Within r²SCAN, Hf4Ir7Ge6 [Im-3m, cubic] is found to have an ε2^inter(0.5 eV) of 0.11, an ε2^inter(0.75 eV) of 1.4, an ε2^inter(1 eV) of 3.8, an ε2^inter(1.25 eV) of 14, an ε2^inter(1.5 eV) of 19 and an ε2^inter(2 eV) of 16.
Within r²SCAN, Ag3AsS4 [P-43n, cubic] is found to have a V/N of 21.6 Å3/atom. Measurements on Ag3AsS4 (Pmn21) find a volume of 22.33 Å³/atom (diffraction).
Within r²SCAN+rVV10, Ba4InBi4 [P42/nmc] is found to have a calculated band gap with SOC of 0.00 eV.
LaNi2Ge [R-3m] was studied in r²SCAN, where its density of electronic states at εF equals 0.61 per eV per atom.